{"formula": "ordered InAs₀.₈₇₅Sb₀.₁₂₅", "sg": "R3", "case": "under uniaxial strain of +3% in the [112̄0] direction", "xc": "DFT-PBEsol", "lattice constant c [Å]": 12.83, "density [g/cm³]": 6.099, "mean distance to the nearest neighbour [Å]": 2.650, "shortest distance from In to its first shell of neighbours [Å]": 2.630, "longest distance from In to its first shell of neighbours [Å]": 2.877, "mean transverse strain [%]": -0.813}
{"formula": "Cu₂PbSeS₂", "sg": "Cc", "xc": "DFT-r2SCAN", "elastic Debye temperature [K]": 212.3}
{"formula": "CuCNS", "sg": "P6₃mc", "case": "strained +1.12% in shear between [0001] and [112̄0]", "xc": "DD-r2SCANH", "calculated band gap [eV]": 4.11, "experimental value": "unstrained CuCNS (P63mc): band gap = 3.6 eV"}
{"formula": "C15 LuNi₂", "xc": "DFT-PBEsol", "bulk modulus [GPa]": 147}
{"formula": "K₃SF", "sg": "Pm3̄m", "xc": "PBEsol+D3(BJ)", "bulk modulus [GPa]": 31}
{"formula": "Ir₅Pt₃", "sg": "I4̄m2", "xc": "optPBE-vdW", "density of states within about 0.2 eV of the Fermi level [states/eV per atom]": 1.323}
{"formula": "W₂TiS₅Te", "sg": "Cm", "xc": "r2SCAN+D3(BJ)", "remark": "doubtful: the gap is so narrow that the bands may be inverted", "mean electron mass [m_e]": 1.77}
{"formula": "Co3Pd5", "sg": "P4/mmm", "case": "-1.5% biaxial strain in the (001) plane", "xc": "TM", "density of states within about 0.2 eV of the Fermi level [states/eV per atom]": 0.827, "spin polarisation near the Fermi level [%]": -59.84, "largest spin moment on one atom [μB]": 2.029}
{"formula": "Be₂Zn₃SSe₄", "sg": "R3m", "xc": "DFT-HSE06", "calculated band gap [eV]": 3.12}
{"formula": "Hf₃SnS₇Se", "sg": "P3m1", "xc": "DFT (LDA)", "calculated smallest direct gap [eV]": 1.270}
{"formula": "SrPbTeO₆", "sg": "P312", "xc": "WC", "volume [Å³/atom]": 15.2}
{"formula": "V₂Au₃", "sg": "I4/mmm", "xc": "PET-MAD-S 1.6 (machine-learned potential)", "shear modulus (Hill average) [GPa]": 56.17, "Young's modulus (Hill average) [GPa]": 150.8, "elastic constant C11 [GPa]": 259.5, "elastic constant C12 [GPa]": 101.6, "elastic constant C13 [GPa]": 127.5, "elastic constant C33 [GPa]": 202.2}